Calculated properties

* tetragonal Cu3Fe3Sb2 (P-4m2): PBE net magnetization 0.84 μB per atom
* AlAs, uniaxial strain ∥ [001]: -2.4%: PBE+D3(BJ) mean atomic volume 22.7 Å³/atom [measured: unstrained AlAs (F-43m): volume 22.67 Å³/atom (diffraction)]
* orthorhombic Ga3PdEu (Cmcm): PBE+U unit-cell edge length a 6.480 angstrom, unit-cell edge length b 10.50 angstrom, unit-cell edge length c 6.019 angstrom [measured: a = 6.407, b = 10.382, c = 5.937 Å (single crystal, single-crystal X-ray diffraction, on the paper's own axes)]
* orthorhombic Cu3InO2 (Cmce): SevenNet-0 (machine-learned potential) mean atomic volume 14.9 Å³/atom
* SnGe9 (Imm2), at 6 GPa: PBEsol mean atomic volume 22.2 Å³/atom
* rhombohedral Sb2Te3 (R-3m): PBE+D3(BJ) VRH shear modulus G 25.19 GPa, aggregate Young's modulus Y (VRH) 62.55 GPa, elastic stiffness coefficient c11 80.61 GPa, elastic stiffness coefficient c12 20.55 GPa, elastic stiffness coefficient c13 28.18 GPa, elastic stiffness coefficient c33 52.65 GPa [measured: shear modulus 18 GPa (polycrystal, 300 K, resonant ultrasound), Young's modulus 45 GPa (polycrystal, 300 K, resonant ultrasound)]
* HfGe3O8 (P-42m): PBEsol mean atomic volume 10.0 Å³/atom
* monoclinic ordered HfNbSi1.5Ge0.5 (Pm): LAK density of states N(E) averaged over approximately E_F ± 0.2 eV 0.458 states/eV per atom
* GaAl2N3 (Pm): PBE hole conductivity effective mass (directional harmonic mean) 0.606 m_e
* AgAs3 (Pm-3m): PBE ΔH_f 0.44 eV atom⁻¹
* Ni2PClBr2, freestanding sheet, ε_yy = +3%, other strain components zero, y in-plane and ⊥ shortest lattice vector: PBEsol density of states N(E) averaged over approximately E_F ± 0.2 eV 0.415 states/eV per atom, spin polarization near the Fermi level 7.13 %, highest spin magnetic moment among all atomic sites 0.755 μ_B, uniaxial stress (tension positive) 1.540 N/m
* orthorhombic AgYSTe (Pmm2), -1% equibiaxial strain in (001): r2SCAN unit-cell edge length a 4.381 angstrom, unit-cell edge length b 5.105 angstrom, unit-cell edge length c 4.586 angstrom, density 5.771 g/cm^3, average nearest-neighbor distance ⟨d_NN⟩ 2.663 angstrom, shortest Ag nearest-neighbour distance 2.583 angstrom
* orthorhombic ZnGeN2 (Pna21), -3% biaxial strain in the (001) plane: PBE hole conductivity effective mass (directional harmonic mean) 0.494 m_e
* tetragonal PdCs2I6 (I4/mmm), -1% equibiaxial strain in (001): WC strain-induced change in total energy 0.935 meV atom⁻¹, average in-plane stress (σ_xx + σ_yy)/2 (tensile > 0) -0.344 GPa
* Sb2Se2Te, freestanding sheet, uniaxially strained in-plane by +2.25%, normal to a shortest lattice vector: HSE06@PBE theoretical minimum direct band gap 1.405 eV
* shandite SnInCo3S2: PET-OMat-S (machine-learned potential) mean atomic volume 15.7 Å³/atom